1. tetragonal CaRuO$_{4}$ in I4$_{1}$/a, +1% (001) biaxial strain: PBEsol maximum atom-resolved spin moment 0.793 μ_B, strain-induced change in total energy 1.293 meV per atom, ⟨σ$_{∥}$⟩ (tension positive) 1.605 GPa
2. MnPtBr6 in R-3: HSE06 (remark: doubtful: two programs disagree under PBEsol) maximum atom-resolved spin moment 4.654 μ_B
3. ilmenite NiTiO$_{3}$ in R$\bar{3}$, uniaxially strained by -1% along [0001]: PBEsol (remark: not the ground state) maximum atom-resolved spin moment 1.503 μ_B, strain-induced change in total energy 0.632 meV per atom, uniaxial stress σ (positive in tension) -2.062 GPa [expt.: unstrained NiTiO3 (ilmenite, R-3): ordered moment = 2.25 μB (for Ni)]
4. rhombohedral Ba$_{2}$OsBiO$_{6}$ in R$\bar{3}$, at 1.5 GPa: HSE06 (remark: not the ground state) maximum atom-resolved spin moment 1.688 μ_B
5. hexagonal RbVCl$_{3}$ in P6$_{3}$/mmc: LDA (remark: not the ground state) maximum atom-resolved spin moment 2.186 μ_B [expt.: ordered moment = 2.3 μB (for V, extrapolated to 0 K)]
6. triclinic NiWO$_{4}$ in P$\bar{1}$: PBEsol (remark: not the ground state; doubtful: two programs disagree under PBEsol) maximum atom-resolved spin moment 1.528 μ_B [expt.: NiWO4 (P2/c): ordered moment = 2.25 μB (for Ni, by neutron diffraction, on a single crystal)]
7. rhombohedral VGaF$_{6}$ in R$\bar{3}$, using the NiGaF$_{6}$ cell parameters: SCAN+rVV10 maximum atom-resolved spin moment 1.850 μ_B
8. trigonal RbScMnCl$_{6}$ in P312: HSE06 maximum atom-resolved spin moment 4.628 μ_B